{"formula": "rhombohedral LaAuO2", "sg": "R-3m", "xc": "r²SCAN", "remark": "without LO-TO splitting", "highest Γ-point phonon frequency [cm⁻¹]": 638}
{"formula": "MgScTa", "sg": "P3m1", "xc": "HSE", "bulk elastic modulus [GPa]": 86}
{"formula": "BaZrO3", "sg": "Cmmm", "measured": "BaZrO3 (cubic, Pm-3m): formation enthalpy -1769 kJ/mol (298 K)", "xc": "r2SCAN+D3(BJ)", "ΔE_f [eV/atom]": -3.54}
{"formula": "tetragonal CuMn2InS4", "sg": "I-42m", "xc": "MACE-MPA-0+D3(BJ) (machine-learned potential)", "lowest optical phonon frequency at Γ (imaginary shown as negative) [cm⁻¹]": 60.54}
{"formula": "hexagonal SnGe", "sg": "P-6m2", "case": "uniaxial strain ∥ [0001]: +0.75%", "xc": "optB86b-vdW", "density of states within about 0.2 eV of the Fermi energy [states/eV per atom]": 0.056}
{"formula": "orthorhombic Hf3TiIn", "sg": "Imm2", "case": "uniaxial strain ∥ [100]: +2%", "xc": "GGA-PBEsol", "remark": "without LO-TO splitting", "highest Γ-point phonon frequency [cm⁻¹]": 218}
{"formula": "PbO", "sg": "Imm2", "case": "+1.6% biaxial strain in the (001) plane, other dimensions held", "xc": "GGA-PBEsol", "E_strained − E_unstrained [meV per atom]": 3.478, "average in-plane stress (σ_xx + σ_yy)/2 (tensile > 0) [GPa]": 1.845}
{"formula": "tetragonal LiPbSb", "sg": "P4/nmm", "xc": "r²SCAN", "cell volume per atom [Å³/atom]": 25.9}
{"formula": "tetragonal YScGe", "sg": "P4/nmm", "xc": "GGA-PBEsol", "elastic tensor component C33 [GPa]": 182.1, "elastic tensor component C44 [GPa]": 50.05, "Drude ħω_p (rms average over x, y and z) [eV]": 2.390, "free-carrier plasma energy in the ab plane [eV]": 2.396, "ħω_p,c [eV]": 2.377, "ρ × λ (directional average) [10⁻¹⁶ Ω m²]": 20.54}
{"formula": "tetragonal TaTiCrRu", "sg": "P4mm", "xc": "GGA-PBEsol", "net magnetic moment μ [μB per atom]": 0.06}
{"formula": "cubic LiBa4B3N6", "sg": "Im-3m", "xc": "r²SCAN", "cell volume per atom [Å³/atom]": 17.3}
{"formula": "GeO2", "sg": "I41/amd", "measured": "GeO2 (rutile, P42/mnm): highest zone-centre phonon 870 cm⁻¹ (single crystal, nonpolarized backscattering Raman)", "xc": "r²SCAN", "remark": "without LO-TO splitting", "highest Γ-point phonon frequency [cm⁻¹]": 831}